The (112̄0) surface plane of NiFe (P6̄m2, No. 187) (8.6 Å film) was studied in EAM (force field), where its surface energy equals 1.83 J/m².
The (010) surface of GaAlS3 (C2/m) (3.6 Å film) was studied in PW91, where its calculated band gap equals 1.53 eV.
Na₂AgSb (Cmcm, No. 63) was studied in revPBE (remark: doubtful: it includes the strain energy of another functional's geometry), where its energy of formation equals -0.38 eV per atom.
Mo substituting for Ta in Li₂TaNbO₆ (R3, No. 146) (1 in 4) was studied in DFT-PBE, where its substitution energy equals 3.82 eV.
Within DFT (LDA), WTiC₂ (R3̄m, No. 166) is found to have a lattice constant a of 3.022 Å, a lattice constant c of 14.89 Å, a density of 10.82 g/cm³, a mean distance to the nearest neighbour of 2.139 Å and a shortest distance between two atoms of 2.137 Å.
The (100) surface plane of GeSiO₄ (Pmn2₁, No. 31) (5.6 Å film) was studied in HSE06@PBE, where its calculated smallest direct gap equals 4.801 eV.
MgTe (P6₄22, No. 181) was studied in DFT-r2SCAN, where its volume equals 30.0 Å³ per atom. As measured, MgTe (P63mc) has a volume of 33.00 Å³/atom (diffraction).
Within DFT-PBE, a neutral N vacancy defect (site 2 of 2) in β-Si₃N₄ (28-atom cell) is found to have a mean outward shift of the defect site's first shell of neighbours of -0.100 Å and a largest shift of a host atom of 0.201 Å.
Within DFT-PBEsol, Cd₄SeTe₃ (R3m, No. 160) is found to have a calculated widest gap near the Fermi level of 0.272 eV and a calculated gap between filled and empty levels of 0.272 eV.
Within DFT-r2SCAN, the (001) surface plane of Cd (I4/mmm, No. 139) (13.1 Å film) is found to have a surface energy of 0.91 J/m². Experiment gives Cd (phase not stated) a mean surface energy of 0.67 J/m² (573 K).
Within PBE0, a neutral S vacancy defect in In₂SeS (P3̄m1, No. 164) (32-atom cell) is found to have a calculated widest gap near the Fermi level of 1.624 eV and a calculated gap between filled and empty levels of 1.624 eV.
The (001) surface plane of PdSe₂ (Pa3̄, No. 205) (6.1 Å film) was studied in DFT (LDA), where its work function equals 5.22 eV. In the lab, PdSe2 (puckered pentagonal layered, Pbca) shows a work function of 4.88 eV (film, 20 layers, Kelvin probe force microscopy).
Within DFT-PBEsol, Zr₃Ge₃N₈ (R3̄m, No. 166) is found to have a static permittivity of 32.7.
Na3SbS4 (I-43m) was studied in PET-OMAD-S+D3(BJ) (machine-learned potential), where its energy of formation equals -0.90 eV per atom.
Within DFT (LDA), Ni12Ge2AlSi (I4/mmm) (remark: doubtful) is found to have a density of states within about 0.4 eV of the Fermi level of 0.665 states/eV per atom.
The (100) surface plane of Ca₂MgPdZn (Imm2, No. 44) (8.7 Å film) was studied in DFT-PBEsol, where its density of states within about 0.2 eV of the Fermi level equals 0.648 states/eV per atom.
S substituting for Br in AgNaBr₂ (R3̄m, No. 166) (1 in 14) was studied in DFT-PBEsol, where its lattice constant a equals 4.113 Å, its lattice constant c equals 19.65 Å, its mean distance from the doped site to its 6 nearest neighbours equals 2.699 Å and its change in volume per atom equals -1.575 %.
Within DFT (LDA), the (110) surface plane of B1 ScN (12.7 Å film) (remark: doubtful: it includes the strain energy of another functional's geometry) is found to have a surface energy of 3.07 J/m².
Within PBE+D3, tetragonal GeO₂ is found to have a calculated widest gap near the Fermi level of 1.988 eV and a calculated gap between filled and empty levels of 1.988 eV. Experimentally, GeO2 (P42/mnm) has a band gap of 4.68 eV (rutile).
Within r²SCAN+rVV10, Na₂CoSnO₄ (C2/m, No. 12) is found to have a largest spin moment on one atom of 2.579 μB.
Within DFT-PBEsol, the (010) surface of Ag2GeS3 (Cmc21) (3.5 Å film) is found to have a calculated smallest direct gap of 1.674 eV. Experiment gives bulk Ag2GeS3 (Cmc21) a smallest direct gap of 2.13 eV (powder, UV-vis diffuse reflectance).
Within GLLB-SC, Ge₈S₄Te₃Se (Cm, No. 8) is found to have a mean electron mass of 0.35 electron masses.
A (001) film of FeS2 (about 8 Å thick) was studied in DFT-PBEsol, where its ionization potential equals 4.94 eV.
Br substituting for Se (site 3 of 5) in Cd₃Hg₃SSe₅ (P3m1, No. 156) (1 in 15) was studied in vdW-DF, where its calculated gap between filled and empty levels equals 0.000 eV.
Within DFT-PBE, Bi substituting for Sn (next to 4 Ge) in Sn₂Ge₅Si (R3m, No. 160) (25% Bi) is found to have a density of states within about 0.4 eV of the Fermi level of 0.233 states/eV per atom.
Ti₈N₅ (P4̄m2, No. 115) was studied in DFT-r2SCAN, where its lattice constant a equals 4.188 Å and its lattice constant c equals 8.594 Å.
Within RPBE, ScAl3N4 (Pm-3m) is found to have an elastic Debye temperature of 1028 K.
The (111) surface plane of Cs₂SnI₆ (Fm3̄m, No. 225) (20.9 Å film) was studied in DFT-r2SCAN, where its electron affinity equals 5.36 eV.
A neutral Se vacancy defect (next to 3 Ti) in TiSn₂S₄Se₂ (P3m1, No. 156) (36-atom cell) was studied in PBEsol0 (remark: doubtful), where its net spin moment of the cell equals 2 μB.
Within DFT (LDA), SnGe₃Si₂N₈ (Imm2, No. 44) is found to have a calculated widest gap near the Fermi level of 2.242 eV and a calculated gap between filled and empty levels of 2.242 eV.
Th2CoN3 (Immm) was studied in DFT-r2SCAN, where its calculated band gap equals 0.00 eV.
Within DFT-PBEsol, the (100) surface plane of ZrO₂ (Pca2₁, No. 29) (7.9 Å film) is found to have an electron affinity of 3.77 eV. Experimentally, ZrO2 (phase not stated) has an electron affinity of 2.5 eV.